Computed values

Within GGA-PBE, SnSiN2O (Cc) is found to have a static permittivity of 7.7.

When NbAs (tetragonal, I41md) is measured, the bulk modulus is 179.6 GPa (powder, 300 K, high-pressure XRD). NbAs (I41md) (constrained to the NbP lattice) was studied in GGA-PBEsol, where its bulk modulus equals 268 GPa.

Within GGA-PBEsol, InAl2P2As (P3m1) is found to have a hole mass (harmonic mean over directions) of 0.250 m_e.

As measured, unstrained Bi2MnCa (P4/nmm) has a volume of 28.05 Å³/atom (diffraction). Within GGA-PBEsol, Bi2MnCa (I-4m2) (uniaxially strained by +4.5% along [100]) is found to have a volume of 26.5 Å³ per atom.

GaAuSSe (Cm) (biaxially strained by +0.5% in the (001) plane) was studied in r2SCAN+D3(BJ), where its energy relative to the unstrained cell equals 0.406 meV/atom and its mean in-plane stress, positive in tension equals 0.608 GPa.

Within PBE+U, BaSnHf2O6 (P4/mmm) (remark: doubtful) is found to have a hole mass (harmonic mean over directions) of 1.438 m_e.

Within WC, CdAg2 (I4/mmm) (biaxially strained by +1.5% in the (001) plane) is found to have a density of states within about 0.2 eV of the Fermi level of 0.286 states/eV per atom.

Experimentally, AlSb (F-43m) has a formation enthalpy of -50.2 kJ/mol, or -0.26 eV/atom. B3 AlSb was studied in GGA-PBEsol, where its energy of formation equals -0.11 eV per atom.

Within r2SCAN meta-GGA, SnIn2AgAu4 (Pmm2) is found to have a volume of 20.7 Å³ per atom.

In5P2As3 (R3m) (biaxially strained by +0.75% in the (11-20) plane) was studied in GFN1-xTB (tight binding), where its energy relative to the unstrained cell equals 0.813 meV/atom and its mean in-plane stress, positive in tension equals 0.642 GPa.

ZnCdGe4O10 (Amm2) was studied in vdW-DF-cx, where its theoretical smallest direct gap equals 1.822 eV.

Within RPBE, IrMo2HfO8 (C2/m) is found to have a net moment of 0.25 μB per atom.

GaB2N2Sb (Cm) was studied in GGA-PBEsol, where its density equals 4.486 g/cm³, its mean distance to the nearest neighbour equals 1.681 Å, its lattice constant a equals 8.787 Å, its lattice constant b equals 2.600 Å, its lattice constant c equals 8.215 Å and its β of the conventional cell equals 108.0 °.

Within PET-OMat-S (machine-learned potential), Zn2MgO3 (Cm) (biaxially strained by +1.6% in the (001) plane) is found to have an energy relative to the unstrained cell of 3.997 meV/atom and a mean in-plane stress, positive in tension of 3.115 GPa.

Ti4C3 (R-3m) (-3% biaxial strain in the (10-10) plane) was studied in GGA-PBEsol, where its density of states within about 0.2 eV of the Fermi level equals 0.671 states/eV per atom, its energy relative to the unstrained cell equals 12.86 meV/atom and its mean in-plane stress, positive in tension equals -5.773 GPa.

zinc-blende AlP (F-43m) (-1.6% biaxial strain in the (111) plane) was studied in GFN1-xTB (tight binding), where its volume equals 21.0 Å³ per atom.

Hf2Ge (I4/mcm) (biaxially strained by -2% in the (001) plane) was studied in GGA-PBE, where its strain normal to the (001) plane equals 1.230 %.

In experiments on TiHfO4 (orthorhombic, Pbcn), the refractive index is 2.2 (film, at 550 nm, annealed, XPS Hf:Ti 0.38:0.62). Within GGA-PBEsol, TiHfO4 (Pmc21) (under biaxial strain of +1.5% in the (100) plane, other dimensions fixed) is found to have a lowest optical phonon at the zone centre (negative if imaginary) of 32.42 cm⁻¹, a mean electronic relative permittivity of 3.688 and a long-wavelength refractive index (mean over directions) of 1.920.

Ga3AlP4 (Cm) (-1% biaxial strain in the (010) plane) was studied in GGA-PBEsol, where its volume equals 19.9 Å³ per atom.

Pb2ZnTe3 (I-4m2) was studied in PET-MAD-S 1.6 (machine-learned potential), where its lowest optical phonon at the zone centre (negative if imaginary) equals -31.97 cm⁻¹.

Re3S4Cl (P-1) (under biaxial strain of +3% in the (001) plane, other dimensions fixed) was studied in PBE0@PBE, where its theoretical smallest direct gap equals 2.809 eV.

Co2PBr (P-6m2) (biaxially strained by -0.5% in the (0001) plane) was studied in GGA-PBEsol, where its volume equals 13.8 Å³ per atom.

Within PET-OMat-S (machine-learned potential), AgNaClBr (R3m) is found to have a shear modulus (Hill average) of 4.61 GPa, a Young's modulus (Hill average) of 13.11 GPa, an elastic constant C11 of 38.41 GPa, an elastic constant C12 of 25.48 GPa, an elastic constant C13 of 20.32 GPa and an elastic constant C33 of 38.43 GPa.

V3IrO6 (R3m) (biaxially strained by -3% in the (0001) plane) was studied in PET-OMAD-S (machine-learned potential), where its volume equals 20.2 Å³ per atom.